DFT results

CaCs₄H₄S (space group I4/m, tetragonal); r²SCAN+U ΔSCF, scaled to measurement; predicted lowest Ce³⁺ 4f → 5d excitation energy: 2.09 eV
KGdF4 (space group Pnma); PBEsol ΔSCF, scaled to measurement; predicted lowest Ce³⁺ 4f → 5d excitation energy: 4.97 eV
Al₂CaS₄ (space group Fddd, orthorhombic); PBEsol ΔSCF, scaled to measurement; predicted lowest Ce³⁺ 4f → 5d excitation energy: 3.04 eV
ScLu₂Ba₄HO₇I₂ (space group I4mm, tetragonal); PBEsol ΔSCF, scaled to measurement; predicted lowest Ce³⁺ 4f → 5d excitation energy: 2.43 eV